Simulation summary

When the hafnium titanium nitride Hf3TiN4 (space group Pm-3m, #221) is calculated with DFT-PBE (remark: doubtful: it includes the strain energy of another functional's geometry), the formation energy is -1.92 eV/atom.
We ran DFT-r2SCAN on HfNbCN (space group P3m1, #156) and found that its formation energy is -1.21 eV/atom.
We ran DFT-PBEsol on the scandium aluminum nitride ScAlN2 (space group P-4m2, #115) and found that its formation energy is -1.50 eV/atom.
We ran DFT-PBEsol on the magnesium bismuth arsenide Mg6Bi3As (space group Cm, #8) and found that its formation energy is -0.31 eV/atom.
When intermetallic TiTaWAl5 (space group P4/mmm, #123) is calculated with DFT (LDA) (remark: doubtful: it includes the strain energy of another functional's geometry), the formation energy is -0.22 eV/atom.
When intermetallic La3Cd2Hg (space group P-3m1, #164) is calculated with DFT-r2SCAN, the formation energy is -0.45 eV/atom.
When Ti2VCN2 (space group I4mm, #107) is calculated with PBE+rVV10L (remark: doubtful: it includes the strain energy of another functional's geometry), the formation energy is -1.31 eV/atom.
When the yttrium aluminum nitride YAlN2 (space group P3m1, #156) is calculated with rSCAN (remark: doubtful: it includes the strain energy of another functional's geometry), the formation energy is -1.42 eV/atom.
We ran DFT (LDA) on the calcium gallium carbide CaGaC (space group P4/nmm, #129) (remark: doubtful: it includes the strain energy of another functional's geometry) and found that its formation energy is 0.40 eV/atom.
We ran DFT-PBEsol on Li8I7Cl (space group Fm-3m, #225) and found that its formation energy is -1.43 eV/atom.
Measurements on PtCu3 (Pm-3m) find a formation enthalpy of -43.2 kJ/mol. When PtCu3 (space group P-6m2) is calculated with RPBE, the formation energy is -0.06 eV/atom.
We ran WC on TaHfC2 (space group P4/mmm) and found that its formation energy is -0.88 eV/atom.
We ran optB88-vdW on intermetallic CuMgPdSn (space group F-43m, #216) and found that its formation energy is -0.36 eV/atom.
Measurements on LaPb3 (Pm-3m) find a formation enthalpy of -229.3 kJ/mol (300 K, direct isoperibol calorimetry). We ran optB88-vdW on intermetallic LaPb3 (space group Pm-3m, #221) and found that its formation energy is -0.42 eV/atom.
When delafossite LaCuO2 is calculated with DFT-r2SCAN (remark: doubtful: it includes the strain energy of another functional's geometry), the formation energy is -2.54 eV/atom.
We ran DFT-PBEsol on intermetallic TiCu2Pt (space group Fm-3m, #225) and found that its formation energy is -0.34 eV/atom.
We ran DFT-PBEsol on Ta2IrCu (space group I4/mmm) and found that its formation energy is -0.21 eV/atom.
We ran PET-OMAD-S (machine-learned potential) on InB2N3 (space group P3m1, #156) and found that its formation energy is -0.23 eV/atom.
We ran DFT-PBE on Mo2NbCN2 (space group I4mm) and found that its formation energy is -0.38 eV/atom.
When TaSiC2 (space group P-6m2, #187) is calculated with r2SCAN+SOC, the formation energy is 0.25 eV/atom.
We ran DFT-PBE on O3-sodium cobalt oxide (space group R-3m, #166) and found that its formation energy is -1.30 eV/atom.
When GaAl2N2As (space group I-4m2, #119) is calculated with PET-MAD-S 1.6 (machine-learned potential), the formation energy is -0.68 eV/atom.
As measured, BaSi (Cmcm) has a formation enthalpy of -100 kJ/mol (give or take 0.03, by Knudsen effusion). When BaSi (barium monosilicide) (space group Cmcm, #63) is calculated with DFT-PBEsol, the formation energy is -0.50 eV/atom.
We ran DFT-PBE on the titanium molybdenum silicide TiMoSi (space group P3m1, #156) and found that its formation energy is -0.06 eV/atom.
We ran DFT-r2SCAN on intermetallic Ta3Ru2Ga (space group P4/mmm, #123) and found that its formation energy is -0.27 eV/atom.
As measured, TiCu (P4/nmm) has a formation enthalpy of -22.25 kJ/mol, or -0.1153 eV/atom (calorimetry). We ran DFT-PBE on B11 TiCu and found that its formation energy is -0.15 eV/atom.
When TiSiC2 (space group R3m) is calculated with rev-vdW-DF2, the formation energy is -0.15 eV/atom.
When the sodium lithium fluoride NaLi2F3 (space group Immm, #71) is calculated with DFT-PBEsol, the formation energy is -2.84 eV/atom.
We ran PW91 on Ti2InN (space group P63/mmc) (remark: doubtful: it includes the strain energy of another functional's geometry) and found that its formation energy is -1.22 eV/atom.
When Al2PAs (space group I-42d, #122) is calculated with PET-OMAD-S (machine-learned potential), the formation energy is -0.50 eV/atom.
We ran PET-OMAD-S (machine-learned potential) on Heusler ScPd2Al (space group Fm-3m, #225) and found that its formation energy is -0.95 eV/atom.
We ran DFT-PBEsol on intermetallic Mo3Ag (space group Pm-3m, #221) and found that its formation energy is 0.38 eV/atom.